Simulation summary

crystal, symmetry, measured, functional, volume per atom [Å^3/atom]
YSc5In6, Immm, -, r2SCAN meta-GGA, 23.0
La4YSc3Se8, R-3m, -, r2SCAN meta-GGA, 24.7
KLiMnS2, I-4m2, -, r2SCAN meta-GGA, 21.3
NaCoMnSe3, P21/m, -, r2SCAN meta-GGA, 22.6
BaAgAuF6, C2, -, r2SCAN meta-GGA, 17.3
lutetium (Lu), R-3m, Lu (P63/mmc): volume 29.69 Å³/atom (diffraction), r2SCAN meta-GGA, 29.0
Sc4InC2As, P-6m2, -, r2SCAN meta-GGA, 17.4
FeRh15Ir4, P4/mmm, -, r2SCAN meta-GGA, 13.8
CsK3Zn4Cl12, R32, -, r²SCAN+rVV10, 35.0
C17H13F3N2O3S, P-1, -, r²SCAN+rVV10, 10.7
Nb6NiC4, Cmcm, -, r2SCAN meta-GGA, 12.7
ZnCo4O8, C2/m, -, r²SCAN+U, 10.2
NbPd, P4/mmm, -, r2SCAN meta-GGA, 16.1
Cu10MgO2(PO4)6, P-1, -, r²SCAN+U, 11.4
RhPt6Ag, P4/mmm, -, r2SCAN meta-GGA, 15.3
MgAuGa, F-43m, "MgAuGa (P-62m): volume 17.62 Å³/atom (296 K, diffraction)", r2SCAN meta-GGA, 19.8
RbSrAsCl6, P312, -, r²SCAN+rVV10, 32.5
Na2AgPaBr8, P2/m, -, r²SCAN+rVV10, 31.9
KAmBr3, Cmcm, -, r²SCAN+rVV10, 33.6
C11H15NO, P-1, -, r²SCAN+rVV10, 8.5
C10H18O4Sn2, P-1, -, r²SCAN+rVV10, 10.0
Zr2RhAu6, C2/m, -, r2SCAN meta-GGA, 17.8
Na2CePuTe4, P2/m, -, r²SCAN+rVV10, 33.0
KMg2Cl5, Cmcm, -, r2SCAN meta-GGA, 23.8
Sr4MnSnO8, P4/mmm, -, r²SCAN+U, 13.9
Ti3Si, I4/mmm, -, r2SCAN meta-GGA, 15.6
CoPt, I4_1/amd, CoPt (P4/mmm): volume 13.34 Å³/atom (diffraction), r2SCAN meta-GGA, 13.4
Ba5La, P2/m, -, r2SCAN meta-GGA, 59.9
CaPtCuSi2, I-4m2, -, r2SCAN meta-GGA, 16.7
VNi15Cu4, P4/mmm, -, r2SCAN meta-GGA, 10.7
Ca3Zn2In2, Cmmm, -, r2SCAN meta-GGA, 25.4
Hf2TaAlB8, P6/mmm, -, r2SCAN meta-GGA, 9.3